Simulation summary

We ran PBEsol+D3(BJ)-ATM on BaSrSn₂N₄ in I4̄ and found that its electron effective mass m* is 0.25 m₀.
When ZrS in P4/nmm (+1.6% biaxial strain in the (110) plane, other dimensions held) is calculated with HSE12s, the calculated band gap is 0.00 eV. When unstrained ZrS (NaCl type, Fm-3m) is measured, the band gap is 0 eV (a metal, no gap).
When Ga₄AlN₄Sb in Imm2 is calculated with r2SCAN meta-GGA, the electronic density of states near the Fermi level (within about 0.4 eV) is 0.123 states/eV per atom and the ω_max(Γ) of the simulation cell is 658.1 cm⁻¹.
We ran M08-SO on delafossite AgInO2 in R-3m (+0.8% biaxial strain in the (11-20) plane) and found that its calculated minimum vertical band gap is 5.308 eV. When unstrained AgInO2 (3-layer polytype, R-3m) is measured, the smallest direct gap is 3.0 eV (powder, diffuse reflectance).
We ran HSE06 hybrid DFT on rocksalt ZrC (biaxial ε∥ = +1.5%, (110) plane) and found that its wavenumber of the lowest-lying optical phonon at the Brillouin zone centre (negative if imaginary) is 366.4 cm⁻¹.
We ran HSE06 hybrid DFT on Na₂CdGeS₄ in I4̄ and found that its ΔEf is -0.90 eV atom⁻¹.
When MgCdZn₄Se₂Te₄ in C222 (shear strain of +2.4% between the [100] and [010] directions) is calculated with DD-RSH-CAM, the calculated minimum vertical band gap is 2.380 eV.
We ran r2SCAN meta-GGA on Nb₃AlCN in P3̄m1 and found that its mean atomic volume is 13.3 Å³ per atom.
We ran r²SCAN+SOC on RuWCN in I4₁md and found that its ΔEf is 0.34 eV atom⁻¹.
We ran r2SCAN meta-GGA on 15R-ZnS (biaxial ε∥ = -0.8%, (0001) plane) and found that its relative change in the (0001) interplanar spacing is 0.481 %.
We ran MACE-MPA-0 (machine-learned potential) on Ga3Bi3TeSe5 in Cm and found that its transverse acoustic velocity vT in polycrystalline form is 1.497 km/s and its θD^el is 163.4 K.
When CuBiW₂O₈ in P1 ((001) biaxial strain, ε∥ = +1%, ε⊥ = 0) is calculated with DD-r²SCANH, the calculated minimum vertical band gap is 2.633 eV. Experimentally, unstrained CuBiW2O8 (P1) has a smallest direct gap of 1.91 eV (powder, UV-visible absorption).
We ran HSE06 hybrid DFT on In₃AlAsP₃ in Pmm2 (remark: without LO-TO splitting) and found that its highest Γ-point phonon frequency is 406 cm⁻¹.
We ran HSE06+D3(BJ) on Si₃GeTe₄I₄ in P1 and found that its mean atomic volume is 33.4 Å³ per atom.
We ran AM05 on Y₂GaAlN₄ in I4̄ (in the unit cell of In₂GaAlN₄) and found that its electron effective mass m* is 0.74 m₀.
We ran DFT (PBEsol) on MgAg₂SiS₄ in I4̄2m and found that its bulk modulus B0 is 68 GPa.